First-principles data

When hexagonal HfSe2 in P63mc is calculated with HSE12, the calculated minimum direct band gap is 2.511 eV. Experimentally, HfSe2 (1T, P-3m1) has a smallest direct gap of 2.02 eV (reflectivity).

We ran evGW@r²SCAN on rhombohedral NaH3N3C3O3Cl in R3m (-2.25% isotropic strain within the (0001) plane) (remark: doubtful: the step to a band edge, which was taken from another method's bands, may not hold here) and found that its calculated minimum direct band gap is 9.484 eV.

We ran HSE06 on TaNO in C2/m (-0.8% biaxial strain in the (001) plane) and found that its calculated minimum direct band gap is 3.675 eV. Experimentally, unstrained TaNO (C2/m) has a smallest direct gap of 2.59 eV (powder, optical).

We ran DSH on Mg5ZnO6 in P-3m1 (at 5 GPa) and found that its calculated minimum direct band gap is 7.301 eV.